GeBi2Te4, two-dimensional structure by HSE06@PBE -> computed E_gap 1.40 eV
TiNiGe half-Heusler by LDA -> single-crystal elastic constant C44 97.40 GPa, ν (Hill average) 0.268, longitudinal wave velocity of the polycrystalline aggregate 6.453 km s⁻¹, transverse sound velocity vt of the polycrystalline aggregate 3.631 km s⁻¹, Debye temperature from elastic constants 495.9 K
MgZn2O3 (C2), C2 order with 50% unlike pairs by GGA-PBE -> volume per atom 12.3 Å³/atom
MoP (P-6m2), +1.6% uniaxial strain along [11-20] by PET-MAD-S 1.6 (machine-learned potential) -> strain energy per atom 3.327 meV/atom, uniaxial stress (+ tensile, − compressive) 4.681 GPa
monoclinic silver(I) carbonate, -1.6% uniaxial strain along [010] by GW (G₀W₀@PBE) -> computed E_gap 1.78 eV [expt.: unstrained Ag2CO3 (monoclinic, P21/m): band gap 2.5 eV]
Zn3SSeTe (P3m1), +3% biaxial strain in the (11-20) plane, other dimensions held by GGA-PBE (remark: doubtful: the gap is so narrow that the bands may be crossed or inverted) -> computed E_gap 0.03 eV
InTe (indium monotelluride) (R3m) by MACE-MPA-0+D3(BJ) (machine-learned potential) -> volume per atom 35.2 Å³/atom [expt.: InTe (Fm-3m): volume 29.22 Å³/atom (diffraction)]
Zr3Se2S4 (P-1), +1% biaxial strain in the (001) plane by GW (G₀W₀@PBE) -> computed E_gap 1.46 eV
LaScS3 (P3m1) by GGA-PBE -> heat of formation -1.94 eV/atom
PtNiSn2 (P-3m1) by PET-OMat-S (machine-learned potential) -> K0 116 GPa
TiVSi4 (F222), +2% biaxial strain in the (100) plane by GGA-PBEsol -> computed E_gap 0.00 eV
rocksalt calcium selenide (Fm-3m) by GGA-PBEsol -> density ρ 3.898 g/cm^3, average nearest-neighbor distance 2.938 Å, cell length a 5.876 Å, average distance from the Se site to its 6 nearest neighbors 2.938 Å [expt.: density 3.8 g/cm³, a = 5.91 Å (rocksalt)]
MoCoAl10 (R-3), -1.5% uniaxial strain along [1-100] by LDA -> unit-cell parameter c 25.75 Å, density ρ 4.068 g/cm^3, average nearest-neighbor distance 2.636 Å, minimum first-shell distance around Mo 2.693 Å, longest Mo bond length in the first coordination shell 2.809 Å, average lateral strain 0.485 %
AuCoAs2 (P-3m1), +3% biaxial strain in the (10-10) plane by GGA-PBE -> computed E_gap 0.00 eV
CdZnMn4O8 (F222), +3% biaxial strain in the (001) plane by GGA-PBEsol -> computed E_gap 0.47 eV
La4Ni3O10 (I4/mmm), +1.6% biaxial strain in the (001) plane, other dimensions held by GGA-PBEsol (remark: doubtful) -> electron spin polarization in an energy window around EF -15.18 %, maximum spin magnetic moment on a single atom 0.270 μB